Crystal & Symmetry & Case & Functional & Remark & Cell volume per atom [A^3/atom] & lab value \\
\hline
BaSrAu2S2Cl2 & P4mm, no. 99 & - & PET-MAD-S 1.6 (machine-learned potential) & - & 24.6 & - \\
CoTi2S4 & C2/m & at 2 GPa & MACE-MPA-0 (machine-learned potential) & - & 15.6 & - \\
TaSn2SSe5 & P3m1, no. 156 & -0.75% equibiaxial strain in (0001) & r²SCAN+D3(BJ) & - & 24.0 & - \\
Ba2Mg2SiGe & Pmc21, no. 26 & - & PBEsol & - & 27.0 & - \\
black orthorhombic cesium lead iodide & - & - & PET-MAD-S 1.6 (machine-learned potential) & - & 46.1 & volume 44.51 Å³/atom (295 K, diffraction) \\
Ag4In4Se5S3 & P1, no. 1 & -1% equibiaxial strain in (001) & PET-OMat-S (machine-learned potential) & - & 27.3 & - \\
scheelite strontium tungstate & I41/a, no. 88 & - & HSE06 & - & 14.9 & - \\
Mn2Pd3Ni3 & Pmmm, no. 47 & - & GAM & - & 14.1 & - \\
Zr6IrSb2 & P-62m, no. 189 & - & PBEsol & - & 21.2 & - \\
Ba2GaSbO6 & Fm-3m, no. 225 & - & SCAN & - & 13.1 & - \\
Y4BSeS2 & P2/m, no. 10 & - & PBEsol & - & 20.8 & - \\
HfPo & P63/mmc, no. 194 & - & PBEsol & - & 25.0 & volume 23.95 Å³/atom (diffraction) \\
ordered CaAl1.5Ga2.5 & P2, no. 3 & - & r2SCAN & - & 20.3 & - \\
Mo3S2Se4 & Cm, no. 8 & +1.5% equibiaxial strain in (001) & PET-OMat-S+D3(BJ) (machine-learned potential) & - & 19.3 & - \\
C4H5N3O2 & P1, no. 1 & under 2 GPa pressure & PET-OMat-S+D3(BJ) (machine-learned potential) & doubtful: it relaxed to a cell whose proportions differ from the given one's by over 8% & 8.5 & C4H5N3O2 (P1) at ambient pressure: volume 9.69 Å³/atom (105 K, diffraction) \\
HfZrSnSe6 & R-3, no. 148 & R-3 configuration, 0% heteroatomic pairs & rev-vdW-DF2 & - & 25.7 & - \\
RuCoNi2 & Imm2, no. 44 & uniaxial [001] strain of +1.5% & PET-OMat-S (machine-learned potential) & - & 11.7 & - \\
Pd2Si (palladium silicide) & P63/mmc, no. 194 & under 5 GPa pressure & PBEsol & - & 13.5 & Pd2Si (P-62m) at ambient pressure: volume 13.94 Å³/atom (diffraction) \\
MoP (molybdenum phosphide) & P63/mmc, no. 194 & -1% equibiaxial strain in (0001) & r2SCAN & - & 14.3 & unstrained MoP (P-6m2): volume 14.35 Å³/atom (diffraction) \\
β-tellurium dioxide & Pbca, no. 61 & under 8 GPa pressure & PET-OMat-S+D3(BJ) (machine-learned potential) & - & 13.4 & TeO2 (Pbca) at ambient pressure: volume 15.36 Å³/atom (diffraction) \\
Hg2Mg6S7Se & P3m1 & - & MACE-MPA-0 (machine-learned potential) & - & 24.6 & - \\
Nb4SiC2P & P-6m2, no. 187 & - & r2SCAN & - & 13.8 & - \\
antiperovskite Sr3SnO & Pm-3m, no. 221 & - & AM05 & - & 26.8 & - \\
Ag4Al3GaTe8 & Cm & -3% uniaxial strain along [001] & SevenNet-l3i5 (machine-learned potential) & - & 31.5 & - \\
MgSn3N4 & Pm-3m, no. 221 & - & HISS+SOC & - & 12.4 & - \\
Sn5S2Se2Te & R3m, no. 160 & -0.8% equibiaxial strain in (10-10) & GAM & - & 32.8 & - \\
RuNi2Al3 & P-3m1, no. 164 & -0.75% equibiaxial strain in (11-20) & PBEsol & - & 12.1 & - \\
C6H8N2O2 & P21/c, no. 14 & under 0.5 GPa pressure & rVV10 & - & 8.2 & C6H8N2O2 (P21/c) at ambient pressure: volume 8.64 Å³/atom (173 K, diffraction) \\
Ni2RhAl5 & P2, no. 3 & - & r2SCAN & - & 13.3 & - \\
Ti4MoSi3 & Cmmm, no. 65 & under 2 GPa pressure & r2SCAN & - & 14.6 & - \\
InGa6Sb7 & R3 & - & LDA & - & 28.5 & - \\
YC12 & Fm-3m, no. 225 & - & r2SCAN & - & 7.2 & - \\